Relaxed structures from a DFT study of interstitial Co in Y3Al5O12 (Ia-3d)

They can include metastable forms and reference structures, such as a clean host or a free molecule. Learned potentials proposed many of the starting structures, and made any amorphous part.

A periodic cell (Al20CoO48Y12, charge +3, net moment 2 μB), relaxed in HSE06 with forces of up to 0.21 eV/Å left:
81
Lattice="6.0052 6.0052 -6.0052 6.0052 6.0052 6.0052 6.0052 -6.0052 -6.0052" pbc="T T T"
O 11.635 0.703 -10.123
Al 10.895 -0.874 -9.702
O 13.31 2.409 -8.654
O 10.836 3.195 -8.603
Co 11.013 1.26 -8.364
O 9.219 1.272 -8.323
Al 12.224 3.129 -7.497
O 8.348 3.407 -7.202
O 7.773 -0.385 -6.577
O 11.521 1.736 -6.572
O 6.621 -4.182 -6.377
O 12.648 4.278 -6.333
Y 14.923 4.517 -6.054
Al 9.047 -1.481 -6.048
Y 8.9 1.508 -5.964
Al 9.021 4.522 -6.015
O 6.608 1.785 -5.671
O 10.251 -0.309 -5.461
O 7.807 5.682 -5.398
O 13.791 6.413 -5.415
O 5.425 4.353 -5.283
O 8.449 -2.612 -4.811
O 14.352 2.599 -4.833
O 9.634 3.357 -4.816
Y 6.087 -2.923 -4.569
Al 6.117 2.902 -4.47
Y 12.002 3.019 -4.479
O 6.32 -0.631 -4.179
O 12.381 0.595 -4.211
O 11.669 5.394 -4.23
O 15.258 4.716 -3.715
O 8.603 1.224 -3.623
O 9.445 7.236 -3.608
O 4.813 2.469 -3.371
O 13.171 8.449 -3.38
O 7.236 3.641 -3.336
Al 7.49 0.004 -3.006
Y 10.488 0.015 -3.011
Y 4.479 0.13 -3.041
Al 9.046 3.002 -2.992
Al 14.931 2.978 -3.014
Y 7.68 6.017 -3.009
Al 10.575 6.012 -3.011
Y 13.552 5.989 -3.009
O 13.186 3.606 -2.654
O 10.8 2.365 -2.648
O 8.618 -1.203 -2.396
O 2.613 1.231 -2.406
O 9.437 4.792 -2.414
O 5.517 5.477 -2.018
O 6.354 0.631 -1.804
O 11.682 6.629 -1.798
Y 6.068 2.913 -1.472
Al 11.989 3.01 -1.517
Y 12.012 8.999 -1.54
O 3.617 3.377 -1.257
O 8.441 2.631 -1.216
O 9.666 8.684 -1.197
O 4.235 -0.376 -0.655
O 7.799 6.34 -0.647
O 10.258 0.34 -0.546
O 11.39 4.22 -0.383
Al 12.084 0.081 -0.091
Al 5.999 0.04 0.024
Y 3.041 1.529 -0.013
Al 9.037 1.507 0.022
Y 9.05 4.494 -0.005
Al 11.995 5.988 -0.038
Al 9.014 7.506 -0.031
Al 6.057 5.977 0.076
O 6.591 4.219 0.311
O 5.381 1.8 0.368
O 10.229 6.39 0.595
O 9.598 2.659 1.233
Al 5.974 3.031 1.48
O 8.696 4.806 2.438
O 4.798 3.668 2.624
Al 3.066 3.029 2.972
Al 8.902 3.027 2.992
Al 7.509 5.994 3.014
O 6.361 5.383 4.229

A periodic cell (Al20CoO48Y12, charge +3, net moment 4 μB), relaxed in HSE06 with forces of up to 0.18 eV/Å left:
81
Lattice="6.0052 6.0052 -6.0052 6.0052 6.0052 6.0052 6.0052 -6.0052 -6.0052" pbc="T T T"
O 11.624 0.655 -10.158
Al 10.934 -0.944 -9.716
O 13.271 2.393 -8.654
O 10.841 3.339 -8.625
Co 10.917 1.2 -8.387
O 9.202 1.286 -8.307
Al 12.181 3.132 -7.497
O 8.366 3.409 -7.209
O 7.783 -0.384 -6.599
O 11.495 1.732 -6.568
O 6.62 -4.174 -6.373
O 12.643 4.274 -6.327
Al 9.045 -1.484 -6.051
Y 14.913 4.508 -6.054
Al 9.026 4.526 -6.012
Y 8.904 1.508 -5.929
O 6.624 1.774 -5.685
O 10.251 -0.314 -5.468
O 7.812 5.685 -5.396
O 13.793 6.409 -5.406
O 5.431 4.312 -5.308
O 8.442 -2.609 -4.809
O 14.359 2.603 -4.826
O 9.643 3.361 -4.813
Y 6.084 -2.904 -4.563
Al 6.129 2.872 -4.475
Y 12.002 3.01 -4.488
O 6.338 -0.609 -4.198
O 12.369 0.612 -4.205
O 11.666 5.397 -4.23
O 15.271 4.729 -3.701
O 8.617 1.215 -3.619
O 9.438 7.24 -3.606
O 4.822 2.474 -3.37
O 7.259 3.608 -3.357
O 13.188 8.46 -3.367
Al 7.493 0.002 -3.002
Y 10.492 0.008 -2.998
Y 4.49 0.098 -3.029
Al 9.05 3.003 -2.988
Al 14.937 2.979 -3.009
Y 7.673 6.012 -3.012
Al 10.568 6.016 -3.013
Y 13.524 5.977 -3.025
O 13.189 3.612 -2.661
O 10.801 2.369 -2.645
O 8.614 -1.211 -2.394
O 2.624 1.232 -2.402
O 9.433 4.797 -2.41
O 5.592 5.378 -2.038
O 6.36 0.628 -1.802
O 11.678 6.63 -1.803
Y 6.071 2.941 -1.47
Al 11.993 3.014 -1.519
Y 12.012 9.006 -1.53
O 3.616 3.375 -1.255
O 8.448 2.634 -1.211
O 9.654 8.676 -1.202
O 4.234 -0.362 -0.641
O 7.796 6.347 -0.638
O 10.251 0.335 -0.549
O 11.392 4.224 -0.387
Al 12.081 0.088 -0.077
Al 5.997 0.047 0.02
Y 3.045 1.534 -0.013
Al 9.036 1.508 0.029
Y 9.044 4.5 -0.008
Al 12.003 5.988 -0.044
Al 9.015 7.505 -0.022
Al 6.063 5.979 0.084
O 6.599 4.222 0.332
O 5.389 1.811 0.371
O 10.236 6.389 0.594
O 9.595 2.662 1.244
Al 5.98 3.033 1.494
O 8.673 4.834 2.418
O 4.793 3.664 2.634
Al 3.051 3.023 2.974
Al 8.906 3.093 2.981
Al 7.501 6.018 3.018
O 6.363 5.393 4.235

A periodic cell (Al20CoO48Y12, charge +4, net moment 3 μB), relaxed in HSE06 with forces of up to 0.22 eV/Å left:
81
Lattice="6.0052 6.0052 -6.0052 6.0052 6.0052 6.0052 6.0052 -6.0052 -6.0052" pbc="T T T"
O 11.581 0.701 -10.059
Al 10.916 -0.948 -9.716
O 13.315 2.396 -8.665
O 10.85 3.147 -8.616
Co 10.946 1.219 -8.351
O 9.229 1.229 -8.293
O 11.498 -0.484 -8.007
Al 12.24 3.107 -7.502
O 8.384 3.379 -7.224
O 7.78 -0.378 -6.584
O 11.494 1.712 -6.599
O 6.611 -4.191 -6.367
O 12.638 4.262 -6.337
Y 14.92 4.515 -6.061
Al 9.052 -1.477 -6.047
Al 9.024 4.52 -6.025
Y 8.887 1.503 -5.905
O 6.615 1.784 -5.668
O 10.25 -0.302 -5.443
O 7.799 5.683 -5.409
O 13.789 6.404 -5.421
O 5.44 4.352 -5.313
O 8.451 -2.613 -4.816
O 14.354 2.609 -4.828
O 9.622 3.363 -4.807
Y 6.105 -2.915 -4.573
Al 6.141 2.91 -4.476
Y 12.004 3.027 -4.47
O 6.318 -0.636 -4.177
O 12.377 0.617 -4.212
O 11.664 5.385 -4.23
O 15.256 4.737 -3.709
O 8.588 1.237 -3.611
O 9.446 7.235 -3.619
O 4.825 2.53 -3.374
O 13.19 8.438 -3.374
O 7.217 3.687 -3.321
Y 4.486 0.174 -3.06
Al 7.489 -0.003 -3.003
Y 10.485 0.012 -3.007
Al 9.052 3.015 -2.979
Al 14.925 2.998 -3.007
Y 7.691 6.042 -3.005
Al 10.57 6.013 -3.013
Y 13.514 5.972 -3.033
O 10.799 2.366 -2.648
O 13.18 3.614 -2.65
O 8.62 -1.206 -2.398
O 2.617 1.25 -2.407
O 9.433 4.801 -2.405
O 6.351 0.629 -1.808
O 11.682 6.629 -1.804
Y 6.093 2.877 -1.459
Al 11.984 3.007 -1.512
Y 12.003 8.983 -1.54
O 3.635 3.39 -1.257
O 8.446 2.631 -1.212
O 9.662 8.681 -1.202
O 4.234 -0.379 -0.667
O 7.791 6.343 -0.635
O 10.266 0.338 -0.545
O 11.391 4.221 -0.382
Al 5.992 0.029 0.018
Y 3.052 1.532 -0.018
Al 9.039 1.504 0.027
Y 9.056 4.5 -0.016
Al 11.998 5.986 -0.045
Al 9.013 7.511 -0.027
Al 6.063 5.968 0.105
O 6.589 4.212 0.313
O 5.386 1.789 0.375
O 10.235 6.4 0.594
O 9.583 2.662 1.244
Al 5.98 3.02 1.486
O 8.71 4.836 2.431
O 4.807 3.662 2.628
Al 3.075 3.028 2.966
Al 8.887 3.08 2.962
Al 7.514 6.017 3.005
O 6.373 5.373 4.203
Al 6.089 6.067 5.868

A periodic cell (Al20CoO48Y12, charge +5, net moment 4 μB), relaxed in HSE06 with forces of up to 0.13 eV/Å left:
81
Lattice="6.0052 6.0052 -6.0052 6.0052 6.0052 6.0052 6.0052 -6.0052 -6.0052" pbc="T T T"
O 11.479 0.91 -9.914
Al 10.831 -0.705 -9.528
O 13.062 2.222 -8.532
O 9.43 1.501 -8.261
Co 11.281 1.646 -8.202
Al 12.63 3.822 -7.855
O 8.499 3.367 -7.318
O 7.785 -0.346 -6.634
O 11.371 1.665 -6.508
O 6.565 -4.24 -6.392
O 12.668 4.281 -6.229
Al 9 -1.514 -6.055
Al 9.1 4.512 -5.993
Y 8.923 1.458 -5.888
Y 14.948 4.52 -5.907
Al 12.007 6.059 -5.935
O 6.614 1.892 -5.688
O 10.22 -0.381 -5.433
O 7.79 5.614 -5.443
O 13.823 6.431 -5.381
O 5.394 4.512 -5.13
O 8.388 -2.653 -4.795
O 14.391 2.6 -4.807
O 9.642 3.325 -4.823
Y 6.045 -2.884 -4.674
Al 6.08 2.982 -4.452
Y 12.027 2.992 -4.527
O 6.338 -0.539 -4.296
O 12.345 0.573 -4.24
O 11.675 5.417 -4.193
O 8.675 1.163 -3.615
O 15.231 4.771 -3.614
O 9.378 7.215 -3.59
O 4.804 2.455 -3.36
O 13.191 8.434 -3.367
O 7.292 3.564 -3.337
Y 10.526 0.002 -3.052
Y 4.468 0.118 -3.083
Al 7.449 0.078 -3.093
Al 9.067 2.983 -2.986
Al 14.932 2.966 -2.985
Y 7.64 5.909 -3.007
Al 10.547 6.008 -3.006
Y 13.509 6.017 -3.004
O 10.804 2.325 -2.679
O 13.185 3.592 -2.673
O 5.019 -2.381 -2.641
O 8.207 -1.411 -2.412
O 2.597 1.207 -2.397
O 9.435 4.776 -2.417
O 5.639 5.363 -1.943
O 6.352 0.548 -1.814
O 11.651 6.669 -1.808
Al 11.985 2.983 -1.564
Y 11.963 8.943 -1.564
Y 6.061 2.912 -1.477
O 8.452 2.612 -1.232
O 3.589 3.346 -1.238
O 9.609 8.723 -1.232
O 4.25 -0.353 -0.614
O 10.243 0.293 -0.621
O 7.774 6.338 -0.641
O 11.402 4.228 -0.45
Y 9.043 4.515 -0.068
Al 11.978 6.024 -0.067
Y 3.028 1.496 -0.043
Al 9.055 1.504 -0.01
Al 6.038 5.879 0.025
Al 8.979 7.513 -0.05
O 6.621 4.176 0.335
O 5.377 1.793 0.377
O 10.223 6.409 0.539
O 9.625 2.683 1.2
Al 5.981 3.011 1.481
O 8.673 4.84 2.352
O 4.762 3.66 2.611
Al 8.901 3.118 2.837
Al 3.105 2.959 2.917
Al 7.503 6.001 2.968
O 6.394 5.29 4.188
Al 6.083 6.014 5.832

A periodic cell (Al20CoO48Y12, charge +5, net moment 2 μB), relaxed in DD-RSH-CAM with forces of up to 0.13 eV/Å left:
81
Lattice="6.0052 6.0052 -6.0052 6.0052 6.0052 6.0052 6.0052 -6.0052 -6.0052" pbc="T T T"
O 11.57 0.801 -9.829
Al 10.807 -0.768 -9.705
O 13.247 2.342 -8.605
O 9.339 1.544 -8.302
Co 11.286 1.758 -8.122
Al 12.731 3.876 -7.892
O 8.485 3.322 -7.317
O 7.81 -0.347 -6.63
O 6.549 -4.24 -6.391
O 11.368 1.627 -6.37
O 12.688 4.285 -6.255
Al 9.018 -1.513 -6.052
Al 9.067 4.488 -6.044
Y 8.947 1.463 -5.873
Y 14.926 4.503 -5.939
Al 11.999 6.033 -5.923
O 6.604 1.866 -5.684
O 7.79 5.627 -5.47
O 10.215 -0.399 -5.384
O 13.808 6.43 -5.394
O 5.415 4.452 -5.193
O 8.408 -2.663 -4.825
O 14.397 2.582 -4.802
O 9.597 3.361 -4.812
Y 6.094 -2.871 -4.67
Y 12 2.997 -4.553
Al 6.101 2.957 -4.454
O 6.357 -0.528 -4.299
O 11.688 5.404 -4.19
O 12.35 0.569 -4.146
O 15.216 4.754 -3.665
O 8.665 1.207 -3.608
O 9.417 7.181 -3.606
O 4.825 2.46 -3.363
O 13.116 8.473 -3.415
O 7.27 3.59 -3.318
Y 4.47 0.072 -3.086
Al 7.454 0.115 -3.109
Al 9.054 8.914 -3.071
Y 10.492 -0.012 -3.016
Al 9.067 3.001 -2.99
Al 14.93 2.951 -2.994
Y 7.684 5.945 -3.038
Al 10.567 5.988 -3.004
Y 13.509 5.987 -2.994
O 10.794 2.354 -2.675
O 13.195 3.565 -2.668
O 5.132 -2.361 -2.633
O 8.272 -1.306 -2.406
O 2.626 1.194 -2.389
O 9.438 4.782 -2.407
O 5.513 5.454 -2.079
O 6.342 0.536 -1.831
O 11.667 6.642 -1.808
Al 11.985 2.982 -1.564
Y 11.949 8.931 -1.567
Y 6.096 2.82 -1.483
O 3.619 3.375 -1.258
O 8.461 2.607 -1.218
O 9.603 8.702 -1.213
O 4.246 -0.37 -0.602
O 7.75 6.329 -0.619
O 10.253 0.298 -0.542
O 11.423 4.224 -0.44
Y 3.046 1.494 -0.053
Y 9.046 4.511 -0.072
Al 11.993 6.023 -0.067
Al 9.047 1.501 0.015
Al 8.977 7.499 -0.04
Al 6.047 5.972 0.189
O 6.521 4.208 0.278
O 5.378 1.776 0.365
O 10.216 6.383 0.53
O 9.603 2.677 1.228
Al 5.9 3.041 1.454
O 8.644 4.833 2.372
O 4.716 3.637 2.627
Al 8.781 3.111 2.824
Al 7.506 5.999 3.023
O 6.368 5.298 4.195
Al 6.103 6.016 5.813

A periodic cell (Al20CoO48Y12, charge +2, net moment 3 μB), relaxed in DD-RSH-CAM with forces of up to 0.19 eV/Å left:
81
Lattice="6.0052 6.0052 -6.0052 6.0052 6.0052 6.0052 6.0052 -6.0052 -6.0052" pbc="T T T"
O 11.652 0.604 -10.235
Al 10.927 -0.944 -9.727
O 13.241 2.399 -8.655
Co 10.999 1.205 -8.404
O 9.139 1.337 -8.305
Al 12.147 3.137 -7.494
O 8.342 3.46 -7.186
O 7.781 -0.39 -6.576
O 11.513 1.769 -6.509
O 6.61 -4.162 -6.377
O 12.634 4.275 -6.326
Al 6.065 -5.898 -6.055
Y 14.893 4.506 -6.057
Al 9.04 -1.484 -6.048
Y 8.921 1.519 -6.005
Al 9.028 4.534 -5.994
O 6.614 1.773 -5.697
O 10.259 -0.319 -5.504
O 7.826 5.694 -5.401
O 13.796 6.417 -5.419
O 5.433 4.285 -5.304
O 8.453 -2.611 -4.805
O 14.371 2.594 -4.827
O 9.643 3.354 -4.822
Y 6.072 -2.895 -4.553
Al 6.124 2.857 -4.477
Y 12.001 3.017 -4.492
O 6.344 -0.587 -4.204
O 12.368 0.587 -4.184
O 11.674 5.428 -4.225
O 15.267 4.717 -3.713
O 8.64 1.196 -3.607
O 9.429 7.24 -3.585
O 4.826 2.485 -3.365
O 7.295 3.543 -3.384
O 13.154 8.502 -3.373
Y 4.494 0.024 -2.994
Al 7.497 0.007 -3.007
Y 10.488 0.007 -2.988
Al 9.056 2.987 -3
Al 14.942 2.966 -3.014
Y 7.655 5.978 -3.03
Al 10.57 6.021 -3.011
Y 13.568 6.01 -3.004
O 13.195 3.588 -2.663
O 4.836 -2.535 -2.614
O 10.806 2.386 -2.644
O 8.606 -1.214 -2.407
O 2.641 1.211 -2.415
O 9.434 4.796 -2.436
O 5.65 5.267 -2.096
O 6.365 0.612 -1.804
O 11.681 6.617 -1.801
Y 6.07 2.962 -1.488
Al 12 3.021 -1.521
Y 12.015 9.015 -1.53
O 8.462 2.641 -1.203
O 3.578 3.369 -1.249
O 9.628 8.674 -1.2
O 4.235 -0.35 -0.604
O 7.795 6.34 -0.619
O 10.234 0.332 -0.55
O 11.405 4.226 -0.388
Al 6.005 0.056 0.03
Y 3.047 1.537 -0.009
Al 9.037 1.512 0.032
Y 9.044 4.496 0.001
Al 12.004 5.992 -0.042
Al 9.012 7.498 -0.02
Al 6.066 5.994 0.103
O 6.583 4.234 0.334
O 5.399 1.827 0.361
O 10.227 6.38 0.581
O 9.6 2.661 1.24
Al 5.964 3.05 1.488
O 8.656 4.813 2.432
O 4.779 3.66 2.637
Al 3.037 3.02 2.98
Al 8.898 3.051 3.016
Al 7.505 6.003 3.031
O 6.354 5.42 4.25

A periodic cell (Al20CoO48Y12, charge +1, net moment 2 μB), relaxed in DD-RSH-CAM with forces of up to 0.15 eV/Å left:
81
Lattice="6.0052 6.0052 -6.0052 6.0052 6.0052 6.0052 6.0052 -6.0052 -6.0052" pbc="T T T"
O 11.636 0.16 -10.153
Co 10.679 1.739 -9.959
Al 10.484 -0.308 -8.857
O 13.264 2.422 -8.661
O 9.419 1.068 -8.385
Al 12 2.974 -7.545
O 8.444 3.37 -7.222
O 7.807 -0.39 -6.564
O 11.427 1.776 -6.393
O 12.567 4.192 -6.397
O 6.56 -4.166 -6.218
Al 9.093 -1.474 -6.03
Y 9.025 1.502 -6.004
Al 9.02 4.507 -6.003
Y 15.003 4.49 -5.991
Al 6.009 5.955 -5.993
Al 11.996 5.976 -5.999
O 6.611 1.807 -5.662
O 10.249 -0.337 -5.399
O 7.816 5.647 -5.429
O 13.766 6.329 -5.412
O 8.585 -2.602 -4.782
O 14.386 2.615 -4.787
O 9.607 3.366 -4.802
Y 6.429 -2.582 -4.529
Al 6.002 2.998 -4.508
Y 11.997 2.993 -4.502
O 6.401 -0.429 -4.2
O 12.367 0.612 -4.193
O 11.642 5.39 -4.205
O 8.67 1.23 -3.597
O 15.296 4.693 -3.583
O 9.384 7.209 -3.584
O 4.797 2.402 -3.361
O 7.214 3.592 -3.384
O 13.186 8.406 -3.296
Y 10.507 0.011 -2.99
Y 4.497 0.067 -3.006
Al 7.535 0.079 -2.951
Al 9.005 3.006 -3.016
Al 14.965 2.966 -2.986
Y 7.522 5.985 -2.979
Al 10.51 5.991 -3.005
Y 13.498 5.983 -2.995
Al 9.073 8.992 -2.953
O 4.807 -2.461 -2.77
O 10.785 2.404 -2.609
O 13.182 3.555 -2.599
O 8.632 -1.191 -2.409
O 2.629 1.231 -2.364
O 9.371 4.789 -2.409
O 6.366 0.608 -1.766
O 11.642 6.596 -1.797
O 5.687 5.304 -1.695
Y 6.037 2.978 -1.478
Al 11.972 2.983 -1.451
Y 11.977 8.995 -1.479
O 8.383 2.635 -1.253
O 3.616 3.376 -1.219
O 9.596 8.637 -1.193
O 4.218 -0.368 -0.608
O 7.796 6.366 -0.586
O 10.191 0.386 -0.536
O 11.408 4.258 -0.347
Y 3.044 1.492 0.017
Al 8.903 1.491 -0.039
Y 9.003 4.526 -0.034
Al 6.028 5.993 0.041
Al 11.995 6.077 -0.03
Al 8.99 7.507 0.013
O 11.391 10.167 0.324
O 5.412 1.786 0.394
O 6.622 4.197 0.418
O 10.216 6.389 0.597
O 9.259 2.703 1.189
Al 6.004 2.995 1.531
O 8.626 4.871 2.452
O 4.811 3.6 2.681
Al 8.853 3.148 3.01
Al 7.484 6.057 3.037
O 6.355 5.46 4.239

A periodic cell (Al20CoO48Y12, net moment 1 μB), relaxed in DD-RSH-CAM with forces of up to 0.11 eV/Å left:
81
Lattice="6.0052 6.0052 -6.0052 6.0052 6.0052 6.0052 6.0052 -6.0052 -6.0052" pbc="T T T"
O 11.658 0.186 -10.145
Co 10.645 1.79 -10.034
Al 10.497 -0.249 -8.868
O 13.272 2.434 -8.658
O 9.388 1.071 -8.36
Al 11.995 2.98 -7.557
O 8.433 3.376 -7.199
O 7.819 -0.397 -6.544
O 11.437 1.782 -6.392
O 12.573 4.195 -6.4
O 6.729 -4.18 -6.349
Al 9.109 -1.481 -6.019
Y 9.027 1.497 -6.004
Al 9.032 4.508 -5.991
Y 15.022 4.501 -5.991
Al 6.029 6 -5.983
Al 12.015 5.984 -5.999
O 6.621 1.81 -5.65
O 10.258 -0.332 -5.39
O 7.829 5.641 -5.412
O 13.792 6.326 -5.416
O 8.629 -2.628 -4.787
O 14.408 2.623 -4.795
O 9.623 3.363 -4.798
Y 6.423 -2.628 -4.58
Al 6.015 3.01 -4.5
Y 12.013 3 -4.509
O 6.388 -0.43 -4.196
O 12.377 0.624 -4.19
O 11.647 5.4 -4.207
O 8.675 1.231 -3.595
O 15.326 4.71 -3.584
O 9.395 7.207 -3.568
O 4.816 2.413 -3.358
O 7.231 3.588 -3.372
O 13.157 8.402 -3.253
Y 4.505 0.034 -3
Y 10.517 0.015 -2.977
Al 7.534 0.071 -2.961
Al 9.021 3.005 -3.006
Y 7.525 6 -2.981
Al 10.521 5.992 -2.995
Y 13.512 5.985 -2.991
Al 9.075 8.996 -2.966
O 4.78 -2.427 -2.724
O 10.807 2.405 -2.621
O 13.203 3.578 -2.627
O 8.64 -1.188 -2.412
O 2.661 1.242 -2.39
O 9.379 4.789 -2.41
O 6.375 0.608 -1.764
O 11.651 6.592 -1.786
O 5.688 5.322 -1.693
Y 6.047 2.983 -1.472
Al 12.004 2.984 -1.47
Y 11.967 8.996 -1.468
O 8.417 2.633 -1.246
O 3.633 3.382 -1.224
O 9.601 8.641 -1.194
O 4.228 -0.366 -0.599
O 10.211 0.372 -0.566
O 7.807 6.363 -0.582
O 11.435 4.269 -0.382
Y 3.038 1.494 0.002
Al 8.955 1.505 -0.011
Y 9.022 4.513 -0.015
Al 6.033 6 0.04
Al 12.008 6.07 -0.018
Al 9.003 7.505 0.01
O 11.404 10.179 0.335
O 5.441 1.791 0.394
O 6.616 4.208 0.42
O 10.222 6.385 0.596
O 9.11 2.727 1.242
Al 6.017 2.999 1.54
O 8.617 4.877 2.48
O 4.819 3.618 2.682
Al 8.849 3.141 3.034
Al 7.493 6.076 3.046
Al 8.992 8.984 3.01
O 6.371 5.461 4.246

A periodic cell (Al20CoO48Y12, charge +3), relaxed in DD-RSH-CAM with forces of up to 0.13 eV/Å left:
81
Lattice="6.0052 6.0052 -6.0052 6.0052 6.0052 6.0052 6.0052 -6.0052 -6.0052" pbc="T T T"
O 11.533 0.765 -10.195
Al 10.833 -0.769 -9.693
O 13.121 2.248 -8.604
O 10.859 3.279 -8.633
O 9.365 1.252 -8.366
Co 11.171 1.357 -8.41
Al 12.166 3.178 -7.457
O 8.387 3.393 -7.213
O 7.791 -0.365 -6.569
O 11.419 1.782 -6.565
O 6.604 -4.175 -6.386
O 12.645 4.285 -6.297
Al 9.037 -1.491 -6.037
Y 8.958 1.506 -5.995
Al 9.014 4.516 -6.011
Y 14.911 4.504 -6.047
Al 12.011 6.051 -5.958
O 6.597 1.825 -5.667
O 10.257 -0.338 -5.474
O 7.794 5.681 -5.409
O 13.81 6.414 -5.418
O 5.409 4.392 -5.221
O 8.443 -2.633 -4.788
O 14.361 2.591 -4.831
O 9.614 3.36 -4.808
Y 6.081 -2.897 -4.59
Al 6.091 2.927 -4.454
Y 12.002 3.022 -4.464
O 6.326 -0.598 -4.2
O 12.365 0.577 -4.207
O 11.689 5.422 -4.206
O 15.24 4.696 -3.7
O 8.633 1.189 -3.605
O 9.425 7.231 -3.578
O 4.816 2.442 -3.352
O 13.204 8.444 -3.368
O 7.254 3.591 -3.328
Al 7.492 -0.006 -3.014
Y 10.489 -0.006 -3.011
Y 4.48 0.119 -3.05
Al 9.047 2.982 -2.994
Al 14.932 2.966 -3.009
Y 7.674 5.95 -3.038
Al 10.582 6.02 -2.997
Y 13.587 6.016 -2.997
O 13.189 3.588 -2.655
O 10.802 2.378 -2.649
O 8.574 -1.266 -2.424
O 2.614 1.219 -2.414
O 9.443 4.795 -2.422
O 5.585 5.543 -2.077
O 6.361 0.596 -1.801
O 11.696 6.636 -1.796
Y 6.083 2.887 -1.476
Al 11.991 3.017 -1.524
Y 12.046 8.996 -1.538
O 8.454 2.629 -1.217
O 3.595 3.368 -1.24
O 9.617 8.67 -1.211
O 4.231 -0.373 -0.614
O 10.235 0.328 -0.576
O 7.778 6.336 -0.614
O 11.415 4.234 -0.397
Al 12.057 0.101 -0.088
Y 3.04 1.52 -0.019
Al 9.043 1.51 0.016
Y 9.047 4.498 -0.016
Al 12.003 6.013 -0.037
Al 8.996 7.496 -0.028
Al 6.048 5.972 0.072
O 6.574 4.207 0.304
O 5.403 1.796 0.377
O 10.224 6.389 0.57
O 9.585 2.682 1.209
Al 6.002 3.02 1.486
O 8.689 4.808 2.447
O 4.816 3.633 2.632
Al 3.093 3.003 2.972
Al 8.946 3.017 2.982
Al 7.505 5.99 3.014
O 6.36 5.391 4.236

A periodic cell (Al20CoO48Y12, charge +3, net moment 4 μB), relaxed in DD-RSH-CAM with forces of up to 0.20 eV/Å left:
81
Lattice="6.0052 6.0052 -6.0052 6.0052 6.0052 6.0052 6.0052 -6.0052 -6.0052" pbc="T T T"
O 11.6 0.622 -10.187
Al 10.925 -0.991 -9.758
O 13.253 2.374 -8.667
O 10.846 3.326 -8.635
Co 10.931 1.156 -8.409
O 9.216 1.305 -8.306
Al 12.171 3.114 -7.505
O 8.369 3.421 -7.196
O 7.791 -0.381 -6.579
O 11.499 1.708 -6.596
O 6.605 -4.163 -6.37
O 12.621 4.256 -6.339
Y 14.888 4.505 -6.066
Al 9.049 -1.479 -6.043
Al 9.025 4.531 -6.006
Y 8.905 1.513 -5.934
O 6.618 1.768 -5.685
O 10.261 -0.312 -5.48
O 7.813 5.694 -5.402
O 13.788 6.408 -5.431
O 5.448 4.283 -5.316
O 8.46 -2.608 -4.801
O 14.363 2.601 -4.826
O 9.642 3.36 -4.818
Y 6.098 -2.884 -4.562
Al 6.144 2.861 -4.473
Y 11.999 3.032 -4.48
O 6.338 -0.593 -4.195
O 12.369 0.608 -4.181
O 11.674 5.42 -4.225
O 15.264 4.725 -3.718
O 8.629 1.205 -3.602
O 9.436 7.237 -3.596
O 4.831 2.527 -3.367
O 7.284 3.576 -3.366
O 13.182 8.478 -3.363
Al 7.494 0.005 -3.001
Y 10.489 0.006 -2.978
Y 4.49 0.099 -3.027
Al 9.054 2.997 -2.983
Al 14.928 2.985 -3.011
Y 7.675 5.987 -3.031
Al 10.572 6.022 -3.01
Y 13.542 5.994 -3.022
O 13.183 3.602 -2.659
O 10.802 2.389 -2.64
O 8.603 -1.217 -2.404
O 2.634 1.238 -2.418
O 9.436 4.801 -2.426
O 5.591 5.353 -2.114
O 6.354 0.624 -1.807
O 11.687 6.621 -1.805
Y 6.074 2.956 -1.469
Al 11.991 3.022 -1.514
Y 12.012 9.013 -1.528
O 8.456 2.642 -1.204
O 3.59 3.378 -1.249
O 9.624 8.671 -1.204
O 4.232 -0.356 -0.622
O 7.793 6.336 -0.606
O 10.238 0.33 -0.548
O 11.406 4.234 -0.384
Al 12.071 0.114 -0.069
Al 5.997 0.051 0.02
Y 3.053 1.54 -0.01
Al 9.032 1.509 0.028
Y 9.052 4.5 -0.005
Al 12.006 5.995 -0.047
Al 9.01 7.504 -0.019
Al 6.078 5.992 0.138
O 6.58 4.232 0.342
O 5.402 1.819 0.367
O 10.234 6.395 0.587
O 9.577 2.661 1.243
Al 5.978 3.036 1.497
O 8.675 4.835 2.445
O 4.797 3.652 2.644
Al 3.052 3.014 2.981
Al 8.904 3.085 2.996
Al 7.506 6.021 3.034
O 6.365 5.421 4.247
